DFT results

Formula & Space group & Case & lab value & Theory & Remark & Highest zone-center phonon [cm-1] \\
\hline
Zn₂SeCl₂ & P3̄m1 & cell parameters taken from Zn₂SCl₂ & - & PBEsol+D3 & without LO-TO splitting & 286 \\
MgMo₂Se₄ & Fd3̄m & - & - & PBEsol & not the ground state; without LO-TO splitting & 282 \\
In2MnZnF6 & Fm-3m & +1% biaxial strain in the (110) plane & - & MACE-MPA-0 (machine-learned potential) & without LO-TO splitting & 414 \\
MgCdS2 & R-3m & - & - & SevenNet-0 (machine-learned potential) & without LO-TO splitting & 372 \\
Ti₂MoSi₂ & C2/m & - & - & PET-MAD-S 1.6 (machine-learned potential) & doubtful: it relaxed to a cell whose proportions differ from the given one's by over 8%; without LO-TO splitting & 406 \\
bromine(I) chloride & Cmcm & biaxially strained by -1% in the (100) plane & - & PBEsol+D4 & doubtful: it relaxed to a cell whose proportions differ from the given one's by over 8%; without LO-TO splitting & 284 \\
B19 MoIr & Pmma & - & - & r2SCAN & without LO-TO splitting & 221 \\
AlIn₃P₄ & Pm3̄m & - & - & PBEsol & without LO-TO splitting & 286 \\
Sr₂Ca₂As₂S & I4/mmm & - & - & PET-OMat-S (machine-learned potential) & without LO-TO splitting & 432 \\
Ga4Te3Se & Pm & +4.5% shear strain between [100] and [010] & - & LDA & without LO-TO splitting & 292 \\
MgNiCuZn & F4̄3m & at 5 GPa & - & HSE06 & without LO-TO splitting & 317 \\
CsKO & R3m & - & - & MACE-MPA-0 (machine-learned potential) & doubtful: it relaxed to a cell whose proportions differ from the given one's by over 8%; without LO-TO splitting & 255 \\
ZnLi₃ & Pm3̄m & - & - & HSE06 & without LO-TO splitting & 394 \\
Hg₂SeTe & R3m & - & - & r2SCAN & without LO-TO splitting & 167 \\
ZrPt8 & I4/mmm & - & - & r2SCAN & without LO-TO splitting & 206 \\
Pb₄ZnS₃Se₂ & R3m & cell parameters taken from Pb₄CdS₃Se₂ & - & HSE06 & without LO-TO splitting & 238 \\
AgHg2AlTe4 & I-42m & at 1.5 GPa & - & PET-MAD-S 1.6+D3(BJ) (machine-learned potential) & without LO-TO splitting & 311 \\
WV2C2 & R-3m & - & - & r2SCAN & without LO-TO splitting & 634 \\
NbW₄Mo & C2/m & at 6 GPa & - & PET-OMAD-S (machine-learned potential) & without LO-TO splitting & 272 \\
Ba₃GeO₅ & P4̄3m & - & - & SevenNet-l3i5 (machine-learned potential) & without LO-TO splitting & 683 \\
In₂GaN₃ & I4̄m2 & - & - & r2SCAN & without LO-TO splitting & 626 \\
PdSi & P4/nmm & - & - & PET-OMat-S (machine-learned potential) & without LO-TO splitting & 329 \\
alpha-stannous sulfide & - & biaxially strained by -3% in the (001) plane & - & LDA & without LO-TO splitting & 289 \\
VPt₄ & I4/m & - & - & SevenNet-l3i5 (machine-learned potential) & without LO-TO splitting & 187 \\
TaGeSb & P4/nmm & - & - & HSE06 & without LO-TO splitting & 245 \\
Mn₂B₂Si & Cmmm & - & - & r2SCAN & without LO-TO splitting & 967 \\
zinc carbodiimide & I4̄m2 & - & - & r2SCAN & without LO-TO splitting & 2103 \\
K₂CaMgAs₂ & P4̄m2 & - & - & r2SCAN & without LO-TO splitting & 260 \\
Nb₄AsP₃ & C2 & under biaxial strain of +1.5% in the (001) plane, other dimensions fixed & - & r2SCAN & without LO-TO splitting & 373 \\
molybdenum diphosphide & C2/m & - & - & PET-OMAD-S (machine-learned potential) & without LO-TO splitting & 455 \\
Sr₂Ir₂GaGe & P4mm & - & - & SevenNet-l3i5 (machine-learned potential) & doubtful: it relaxed to a cell whose proportions differ from the given one's by over 8%; without LO-TO splitting & 226 \\
zinc telluride & - & at 2 GPa & ZnTe (F-43m) at ambient pressure: highest zone-centre phonon 176.8 cm⁻¹ (inelastic neutron scattering at room temperature) & PBEsol & without LO-TO splitting & 193 \\